1. SmLa2O4Cl (space group P4/mmm, #123): DFT-r2SCAN average volume per atom 18.7 Å^3/atom
2. InAl7As7P (space group Cm): GW (G0W0 from r2SCAN) theoretical minimum direct energy gap 2.107 eV
3. Co3Pt (space group I4/mmm, #139), under uniaxial strain of -4.5% in the [001] direction: MEAM (force field) average volume per atom 12.3 Å^3/atom
4. K2SrBe2F8 (space group R-3m): HSE06+BSE E_b^exc of the direct-exciton ground state 1.847 eV, E_X (lowest bright state) 7.723 eV, refractive index at λ = 589 nm from the Bethe–Salpeter equation 1.461
5. YTi2S4I (space group P4/mmm, #123): DFT-r2SCAN average volume per atom 25.8 Å^3/atom
6. AgTlBr2Cl2 (space group Cm, #8): rev-vdW-DF2 heat of formation -0.68 eV atom⁻¹
7. Pb3TaHf2O9 (space group P-3m1, #164): SCAN (remark: doubtful: it includes the strain energy of another functional's geometry) heat of formation -2.63 eV atom⁻¹
8. Ru6CoSi7 (space group P4/mmm): DFT-PBEsol electronic DOS in a window of about ±0.4 eV centered on the Fermi energy 0.251 states/eV per atom, Hill shear modulus 106.5 GPa, VRH-averaged elastic modulus E 282.4 GPa, elastic tensor component C11 501.2 GPa, elastic tensor component C12 159.5 GPa, elastic tensor component C13 149.1 GPa
9. Mo4Cr3WMn4Ga4 (space group P-43m, #215): DFT-r2SCAN (remark: doubtful) total magnetic moment per atom 1.17 μB/atom
10. TiTa3B4 (space group Pmm2, #25), under uniaxial strain of -1.2% in the [001] direction: DFT-r2SCAN cell parameter a 3.134 Å, b lattice parameter 3.277 Å, lattice parameter c 8.559 Å, mass density 11.97 g/cm^3, mean NN distance 2.128 Å, minimum first-shell distance around Ta 2.385 Å
11. Ni7Sb (space group P-6m2, #187): AM05 electronic DOS in a window of about ±0.2 eV centered on the Fermi energy 1.578 states/eV per atom, spin polarization near the Fermi level -53.03 %, maximum site-projected spin moment 0.578 μB
12. CaAuAs (space group I41md, #109): r2SCAN+D3(BJ) (remark: doubtful: it includes the strain energy of another functional's geometry) heat of formation -0.92 eV atom⁻¹
13. ZrNiSi2 (space group Pmn21, #31): DFT-r2SCAN average volume per atom 14.2 Å^3/atom
14. TiAu4 (space group I4/m, #87), -1% equibiaxial strain in (001): DFT-r2SCAN (remark: doubtful: the average over energy may be far from the value at the Fermi level itself, and can even change the other way) electronic DOS in a window of about ±0.2 eV centered on the Fermi energy 0.635 states/eV per atom
15. AgCu2Sn4 (space group C2/m): DFT-PBEsol θ_D from elastic constants 195.4 K
16. Cs2UCl6 (space group P-3m1, #164): DFT-r2SCAN average volume per atom 33.1 Å^3/atom [observed: volume = 32.61 Å³/atom (diffraction)]
17. Ga4TeSe2S (space group P3m1, #156): HSE06@PBE theoretical minimum direct energy gap 1.041 eV
18. Pb2CdSnSe4 (space group R-3m, #166): DFT-HSE06 average volume per atom 27.2 Å^3/atom
19. Rb2K2AgAuP2 (space group Pm), +0.75% biaxial strain in the (010) plane: MACE-MPA-0 (machine-learned potential) E(ε) − E(0) 0.381 meV/atom, mean in-plane stress σ_∥ (positive = tensile) 0.268 GPa
20. NbW4Co5 (space group P4/mmm, #123): r2SCAN+rVV10 (remark: doubtful: the cells may be in different spin or electronic states, so their differences needn't come from the stated change) heat of formation 0.36 eV atom⁻¹
21. La2Ir4GeSi3 (space group P-4m2): N12 average volume per atom 17.3 Å^3/atom
22. Li4OBr2 (space group I4/mmm, #139), +1% equibiaxial strain in (110): AM05 CBM effective mass 0.41 m_e
23. TiRhCu2 (space group I4/mmm), -3% uniaxial strain along [100]: MACE-MPA-0 (machine-learned potential) E(ε) − E(0) 3.008 meV/atom, σ (uniaxial, tension positive) -2.346 GPa
24. PtHgF6 (space group R-3), -0.8% uniaxial strain along [0001]: DD-RSH-CAM theoretical minimum direct energy gap 6.124 eV
25. Tl2Ti2O7 (space group C2/m, #12): SCAN+rVV10 average volume per atom 14.5 Å^3/atom
26. wurtzite GaAs (space group P63mc), +3.6% shear strain between [0001] and [1-100]: r2SCAN+D4 median optical transition energy E_med 4.209 eV, E(ε) − E(0) 3.437 meV/atom, shear stress component 1.368 GPa
27. LuZn2Ga (space group Cmcm, #63): mBEEF electronic DOS in a window of about ±0.2 eV centered on the Fermi energy 0.269 states/eV per atom
28. MgCd2ZnTe4 (space group Pmm2, #25): SCAN (remark: doubtful: it includes the strain energy of another functional's geometry) heat of formation -0.60 eV atom⁻¹
29. PrIrSi (space group P4/nmm, #129): HISS electronic DOS in a window of about ±0.2 eV centered on the Fermi energy 0.388 states/eV per atom, spin polarization near the Fermi level 66.36 %, maximum site-projected spin moment 2.063 μB
30. MgSbTe2I (space group C2/m, #12): DFT-HSE06 theoretical bandgap 1.75 eV
31. C18H14O2Se2 (space group P-1): r2SCAN+D4 (remark: doubtful) CBM effective mass 1.19 m_e
32. CdSc2SnO6 (space group R3): DFT-r2SCAN average volume per atom 12.4 Å^3/atom